{"compound": "Si5C2Sn3", "space_group": "Cm", "system": "+1% uniaxial strain along [010]", "method": "DFT (PBEsol)", "volume [Å^3/atom]": 18.6}
{"compound": "ordered PbMg0.5Zn0.5Se2", "space_group": "Pm", "method": "DFT (PBEsol)", "volume [Å^3/atom]": 29.8}
{"compound": "3R-NbS2", "system": "under 4 GPa pressure", "method": "r2SCAN+D3(BJ)", "volume [Å^3/atom]": 18.0}
{"compound": "SrCoPdO6", "space_group": "P-31m", "system": "-2% uniaxial strain along [0001]", "method": "DFT (PBEsol)", "volume [Å^3/atom]": 12.7}
{"compound": "ZnInPTe", "space_group": "R3m", "method": "PET-OMAD-S (machine-learned potential)", "volume [Å^3/atom]": 26.7}
{"compound": "MnS2", "space_group": "P63mc", "system": "(0001)-plane biaxial strain: -3.6%", "method": "optPBE-vdW", "volume [Å^3/atom]": 18.1, "experiment": "unstrained MnS2 (Pa-3): volume = 18.76 Å³/atom (diffraction)"}
{"compound": "Ca3YPt4", "space_group": "I4/mmm", "method": "DFT (PBEsol)", "volume [Å^3/atom]": 20.3}
{"compound": "C5FeO5", "space_group": "C2/c", "method": "r2SCAN+D3(BJ)", "volume [Å^3/atom]": 15.0, "experiment": "volume = 16.01 Å³/atom (diffraction)"}
{"compound": "USb2", "space_group": "P4/nmm", "method": "DFT (PBEsol)", "volume [Å^3/atom]": 25.7, "experiment": "volume = 26.59 Å³/atom (diffraction)"}
{"compound": "Hf2CN4", "space_group": "P-3m1", "system": "+1% biaxial strain in the (0001) plane", "method": "HSE06 hybrid DFT", "volume [Å^3/atom]": 12.5}
{"compound": "Nb2NiPt", "space_group": "Pmm2", "system": "under 2 GPa pressure", "method": "r2SCAN+SOC", "volume [Å^3/atom]": 15.1}
{"compound": "ordered Sr0.5Ca0.5PbTe2", "space_group": "Imma", "method": "DFT (PBEsol)", "volume [Å^3/atom]": 33.9}
{"compound": "Mo4Cu3O12", "space_group": "Im-3", "method": "r2SCAN meta-GGA", "volume [Å^3/atom]": 10.8}
{"compound": "C14 Laves phase TiCr2", "system": "(0001)-plane biaxial strain: -1%", "method": "HISS", "volume [Å^3/atom]": 12.7, "experiment": "unstrained TiCr2 (P63/mmc): volume = 14.05 Å³/atom (diffraction)"}
{"compound": "Mn4RhPt", "space_group": "F-43m", "method": "PET-OMat-S (machine-learned potential)", "remark": "not the ground state", "volume [Å^3/atom]": 12.4}
{"compound": "Sc5Co4In", "space_group": "P4/mmm", "method": "HSE06 hybrid DFT", "remark": "doubtful", "volume [Å^3/atom]": 17.7}
{"compound": "Pb2UP2O10", "space_group": "C2/m", "method": "r2SCAN meta-GGA", "volume [Å^3/atom]": 16.1, "experiment": "Pb2UP2O10 (P-1): volume = 15.35 Å³/atom (diffraction)"}
{"compound": "Ir2NiRhAl2", "space_group": "P4mm", "system": "under 5 GPa pressure", "method": "DFT (PBEsol)", "volume [Å^3/atom]": 12.8}
{"compound": "Mg3CdF8", "space_group": "Cmmm", "system": "+1.5% biaxial strain in the (100) plane", "method": "DFT-LDA", "volume [Å^3/atom]": 12.0}
{"compound": "Ta2NbMo3", "space_group": "R-3m", "method": "DFT (PBEsol)", "volume [Å^3/atom]": 17.0}
{"compound": "Ca2CdPt4Ge3", "space_group": "P-4m2", "method": "r2SCAN meta-GGA", "volume [Å^3/atom]": 19.4}
{"compound": "ordered Hg0.75Mg0.25Se0.5Te0.5", "space_group": "R3m", "method": "DFT (PBEsol)", "volume [Å^3/atom]": 31.1}
{"compound": "CaCoSb2", "space_group": "P4/nmm", "system": "under 6 GPa pressure", "method": "r2SCAN+rVV10", "volume [Å^3/atom]": 21.0}
{"compound": "Cu3SO4F", "space_group": "P-43m", "method": "r2SCAN meta-GGA", "volume [Å^3/atom]": 11.1}
{"compound": "CrAl3", "space_group": "I4/mmm", "method": "r2SCAN meta-GGA", "volume [Å^3/atom]": 14.7}
{"compound": "K2LiGaF6", "space_group": "Fm-3m", "system": "under 5 GPa pressure", "method": "DFT (PBEsol)", "volume [Å^3/atom]": 11.7}
{"compound": "AgInSe2", "space_group": "Ama2", "method": "DFT (PBEsol)", "volume [Å^3/atom]": 27.4, "experiment": "AgInSe2 (I-42d): volume = 27.00 Å³/atom (diffraction)"}
{"compound": "Ca2ScMoO6", "space_group": "C2/m", "method": "MS-PBEl", "remark": "doubtful", "volume [Å^3/atom]": 12.5}
{"compound": "Ca2MnO3", "space_group": "Immm", "method": "rigid-ion Morse (force field)", "volume [Å^3/atom]": 12.8}
{"compound": "HfSn3S8", "space_group": "P3m1", "method": "rev-vdW-DF2", "volume [Å^3/atom]": 22.9}
{"compound": "Ti2RuNiBi2", "space_group": "I-42d", "system": "+0.8% biaxial strain in the (001) plane", "method": "r2SCAN+SOC", "volume [Å^3/atom]": 19.5}
{"compound": "Pd2NiSi4", "space_group": "C2/m", "method": "HSE06 hybrid DFT", "volume [Å^3/atom]": 14.7}